Calculated properties

selenium (C222_1), -3% uniaxial strain along [010], other dimensions held by HSE06+D3(BJ) => calculated band gap E_g 1.4 eV; vs measured: unstrained Se (P3121): band gap 1.74 eV
MoHfO5 (Amm2), at 2 GPa by HSE06 (remark: doubtful) => calculated band gap E_g 0.2 eV
Zn3CdS3Se (Amm2) by HSE06@PBE => calculated band gap E_g 2.0 eV
Sr8TiRuO12 (R-3) by r2SCAN => calculated band gap E_g 0.7 eV
B2 ruthenium aluminide (Pm-3m), +1.6% biaxial strain in the (110) plane by r2SCAN => calculated band gap E_g 0.0 eV; vs measured: unstrained RuAl (Pm-3m): band gap 0 eV (metallic, no gap)
RbTlSc2Se4 (P-6m2) by HSE06 => calculated band gap E_g 1.9 eV
SnPb3Cd2S6 (P3m1) by HSE06 => calculated band gap E_g 0.9 eV
Mn4NbTi (F-43m) by r2SCAN (remark: doubtful) => calculated band gap E_g 0.0 eV